{"compound": "trigonal BeZnSeTe", "space_group": "No. 156", "system": "+0.75% biaxial strain in the (0001) plane", "method": "PBE+D3(BJ)", "average volume per atom [Å3/atom]": 22}
{"compound": "trigonal CoAuCu2Sn4", "space_group": "No. 156", "system": "at 4.5 GPa", "method": "DFT-PBE", "average volume per atom [Å3/atom]": 19}
{"compound": "tetragonal V2Se5", "space_group": "No. 139", "method": "WC", "average volume per atom [Å3/atom]": 34}
{"compound": "rhombohedral AgCrS2", "space_group": "No. 160", "system": "-2% uniaxial strain along [0001]", "method": "DFT-PBE", "average volume per atom [Å3/atom]": 18, "experimental value": "unstrained AgCrS2 (R3m): volume 17.93 Å³/atom (4 K, diffraction)"}
{"compound": "monoclinic GaB5P6", "space_group": "No. 8", "system": "-0.75% biaxial strain in the (001) plane", "method": "DFT-PBE", "average volume per atom [Å3/atom]": 13}
{"compound": "monoclinic Al2GeSiO7", "space_group": "No. 8", "method": "AM05", "average volume per atom [Å3/atom]": 11}
{"compound": "BeY2P2S", "space_group": "P-6m2", "method": "SevenNet-0 (machine-learned potential)", "average volume per atom [Å3/atom]": 25}
{"compound": "β-Si3N4", "method": "MACE-MPA-0 (machine-learned potential)", "average volume per atom [Å3/atom]": 11, "experimental value": "volume 10.39 Å³/atom (150 K, diffraction)"}
{"compound": "hexagonal ordered Nb0.5Ta0.5N", "space_group": "No. 187", "method": "DFT-PBEsol", "average volume per atom [Å3/atom]": 11}
{"compound": "SnS2", "space_group": "Fd-3m", "system": "+0.5% biaxial strain in the (001) plane", "method": "CHGNet 0.3.0 (machine-learned potential)", "average volume per atom [Å3/atom]": 25}
{"compound": "orthorhombic SbSeI", "space_group": "No. 62", "system": "+1.2% biaxial strain in the (100) plane", "method": "PBE+D3(BJ)", "average volume per atom [Å3/atom]": 31, "experimental value": "unstrained SbSeI (Pnma): volume 31.15 Å³/atom (diffraction)"}
{"compound": "rhombohedral ScAlIn2O6", "space_group": "No. 146", "system": "-1.2% biaxial strain in the (10-10) plane", "method": "DFT-r2SCAN", "average volume per atom [Å3/atom]": 11}
{"compound": "monoclinic GaAl2BN4", "space_group": "No. 6", "system": "at 3 GPa", "method": "DFT-PBE", "average volume per atom [Å3/atom]": 10}
{"compound": "monoclinic CuAlCl2Br2", "space_group": "No. 8", "system": "+1% uniaxial strain along [010]", "method": "PBE+D3(BJ)", "average volume per atom [Å3/atom]": 23}
{"compound": "hcp Pd", "system": "+1% biaxial strain in the (10-10) plane", "method": "rev-vdW-DF2", "average volume per atom [Å3/atom]": 15, "experimental value": "unstrained Pd (Fm-3m): volume 14.75 Å³/atom (diffraction)"}
{"compound": "tetragonal Ni3Hg2Ga", "space_group": "No. 123", "method": "MACE-MPA-0 (machine-learned potential)", "average volume per atom [Å3/atom]": 15}
{"compound": "CuAu-ordered In0.5Ga0.5Sb", "method": "DFT-PBE", "average volume per atom [Å3/atom]": 33}
{"compound": "trigonal ordered GaTe0.75Se0.25", "space_group": "No. 156", "system": "+0.75% biaxial strain in the (0001) plane", "method": "PBE+D3(BJ)", "average volume per atom [Å3/atom]": 29}
{"compound": "Ge5Si", "space_group": "I-4m2", "method": "MACE-MPA-0 (machine-learned potential)", "average volume per atom [Å3/atom]": 23}
{"compound": "Al", "space_group": "Fm-3m", "system": "at 6 GPa", "method": "EAM (force field)", "average volume per atom [Å3/atom]": 15, "experimental value": "Al (Fm-3m) at ambient pressure: volume 16.60 Å³/atom (diffraction)"}
{"compound": "hexagonal CdSe", "system": "-0.8% biaxial strain in the (0001) plane", "method": "bond-order (force field)", "average volume per atom [Å3/atom]": 27, "experimental value": "unstrained CdSe (P63mc): volume 28.05 Å³/atom (diffraction)"}
{"compound": "alpha-quartz GeO2", "space_group": "P3121", "system": "+1.5% uniaxial strain along [11-20]", "method": "rigid-ion Morse (force field)", "average volume per atom [Å3/atom]": 17, "experimental value": "unstrained GeO2 (P3121): volume 13.54 Å³/atom (298 K, diffraction)"}
{"compound": "rhombohedral In4C2Ge", "space_group": "No. 160", "method": "rev-vdW-DF2", "average volume per atom [Å3/atom]": 21}
{"compound": "trigonal Mo3ReS5Se3", "space_group": "No. 156", "system": "+1.6% biaxial strain in the (0001) plane", "method": "PBE+D3(BJ)", "average volume per atom [Å3/atom]": 19}
{"compound": "tetragonal Pb3ZrTi2O9", "space_group": "No. 99", "system": "+1.5% biaxial strain in the (001) plane", "method": "DFT-PBE", "average volume per atom [Å3/atom]": 14}
{"compound": "Co4GeSi3", "space_group": "R3", "system": "at 7.5 GPa", "method": "PBE+rVV10L", "average volume per atom [Å3/atom]": 11}
{"compound": "trigonal GaAl5P3As3", "space_group": "No. 156", "method": "DFT-r2SCAN", "average volume per atom [Å3/atom]": 22}
{"compound": "wurtzite SiC", "system": "+1% biaxial strain in the (0001) plane", "method": "GFN1-xTB (tight binding)", "average volume per atom [Å3/atom]": 12, "experimental value": "unstrained SiC (P63mc): volume 10.34 Å³/atom (diffraction)"}
{"compound": "α-HgS", "system": "-0.75% biaxial strain in the (10-10) plane", "method": "PBE+D3(BJ)", "average volume per atom [Å3/atom]": 24, "experimental value": "unstrained HgS (P3221): volume 23.55 Å³/atom (diffraction)"}
{"compound": "Nb3Mn2CoSi3", "space_group": "Amm2", "method": "DFT-PBE", "average volume per atom [Å3/atom]": 14}
{"compound": "tetragonal BiSmCuO4", "space_group": "No. 107", "system": "+1.6% uniaxial strain along [100]", "method": "DFT-PBE", "average volume per atom [Å3/atom]": 14}
{"compound": "orthorhombic Na2CaCoF7", "space_group": "No. 46", "method": "PBE+U", "average volume per atom [Å3/atom]": 15}